| formula | space group | case | functional | remark | result | experimental value |
|---|---|---|---|---|---|---|
| Fe3Co2Mn | Cmmm | - | revPBE | - | electronic density of states near the Fermi level (within about 0.2 eV) 0.741 states/eV per atom; spin polarisation in the vicinity of the Fermi level 29.53 %; maximum atom-resolved spin moment 2.656 μ_B | - |
| cubic In1 Pt3 | No. 221 | with the lattice vectors of Pt<sub>3</sub>Ag | RPBE | doubtful | electronic density of states near the Fermi level (within about 0.2 eV) 0.691 states/eV per atom | - |
| Ti2Nb2VN5 | R3m | +0.5% biaxial strain in the (0001) plane | DFT (PBEsol) | - | electronic density of states near the Fermi level (within about 0.2 eV) 0.468 states/eV per atom | - |
| SiC | Ama2 | - | DFT-LDA | - | electronic density of states near the Fermi level (within about 0.2 eV) 0.167 states/eV per atom | - |
| InC | Fm-3m | - | r2SCAN meta-GGA | - | electronic density of states near the Fermi level (within about 0.2 eV) 0.509 states/eV per atom; mean carrier speed at the Fermi energy 7.990 10⁵ m/s; VRH shear modulus G 64.09 GPa; VRH-averaged elastic modulus E 167.1 GPa; elastic tensor component C<sub>11</sub> 238.5 GPa; elastic tensor component C<sub>12</sub> 93.62 GPa | - |
| cubic Co1 Pt1 | No. 221 | - | DFT (PBEsol) | - | electronic density of states near the Fermi level (within about 0.2 eV) 1.697 states/eV per atom; mean carrier speed at the Fermi energy 2.339 10⁵ m/s; spin polarisation in the vicinity of the Fermi level -86.09 %; maximum atom-resolved spin moment 1.945 μ_B | Co1 Pt1 (P4/mmm): ordered moment = 1.7 μB (for Co, on a powder) |
| B2 WMo | Pm-3m | at 6 GPa | revPBE | - | electronic density of states near the Fermi level (within about 0.2 eV) 0.503 states/eV per atom; mean carrier speed at the Fermi energy 6.542 10⁵ m/s | - |
| Nb1 S4 Sn1 | - | nanosheet | DFT-LDA | - | electronic density of states near the Fermi level (within about 0.2 eV) 0.465 states/eV per atom | - |